Within DFT (r2SCAN), Pb2Zn3S5 [R3m] is found to have a volume of 24.7 Å³/atom.
CrV2CN2 [I4/mmm] (at the lattice parameters of CrNb2CN2) was studied in DFT-PBEsol, where its mean distance to the nearest neighbour equals 1.997 Å and its mean distance from the V site to its 6 nearest neighbours equals 2.191 Å.
Within DD-r²SCANH, beta-Al2TiO5 [Cmcm] is found to have a computed band gap of 5.71 eV.
Within hybrid DFT (HSE06), CuSb [P21/m] (at 8 GPa) is found to have a density of states within about 0.2 eV of the Fermi level of 0.306 states/eV per atom and a mean Fermi velocity of 12.11 10⁵ m/s.
Cs2LiCrH6 [P-3m1] (AFM, alternating (10-11) planes) was studied in vdW-DF2 (remark: doubtful: it includes the strain energy of another functional's geometry), where its energy relative to the ferromagnetic start equals 0.64 meV per Cr atom.
CrAl2S4 [P-1] was studied in SevenNet-0 (machine-learned potential) (remark: doubtful), where its formation energy equals -0.85 eV/atom.
ZrCo6P4 [P-6m2] was studied in DFT-PBEsol, where its volume equals 11.1 Å³/atom.
Within rSCAN, Re3MoO12 [Pmmm] (remark: doubtful: it includes the strain energy of another functional's geometry) is found to have a formation energy of -1.80 eV/atom.
3R graphite (C) (at a pressure of 4 GPa) was studied in rev-vdW-DF2, where its computed band gap equals 0.00 eV. Experimentally, C (diamond, Fd-3m) at ambient pressure has a band gap of 5.45 eV (298 K).
Ti5Co4Al [P4/mmm] was studied in WC, where its largest spin moment on one atom equals 0.560 μB.
Zr2W3TiC6 [P4mm] (-1% biaxial strain in the (100) plane) was studied in DFT-PBEsol, where its volume equals 10.8 Å³/atom.
Pb6STe5 [C2/m] ((010) in-plane biaxial strain of +1%) was studied in DFT-PBEsol (remark: doubtful), where its hole mass (harmonic mean over directions) equals 0.145 m_e.
Within r²SCAN+D3(BJ), C12H8N2Te4 [P-1] is found to have a lattice constant a of 3.460 Å, a lattice constant b of 9.155 Å, a lattice constant c of 10.80 Å, a density of 3.425 g/cm³, a mean distance to the nearest neighbour of 1.346 Å and a shortest distance from Te to its first shell of neighbours of 1.710 Å.
C2H18CdN2O12S2 [P-1] (at a pressure of 0.5 GPa) was studied in PET-OMAD-S+D3(BJ) (machine-learned potential), where its volume equals 8.6 Å³/atom. Experiment gives C2H18CdN2O12S2 (P-1) at ambient pressure a volume of 9.09 Å³/atom (293 K, diffraction).
YGe3 [I4/mmm] (at the lattice parameters of YSi3) was studied in HISS, where its computed band gap equals 0.00 eV.
Rh3NiAl6 [Amm2] (at a pressure of 4 GPa) was studied in DFT (r2SCAN), where its volume equals 13.1 Å³/atom.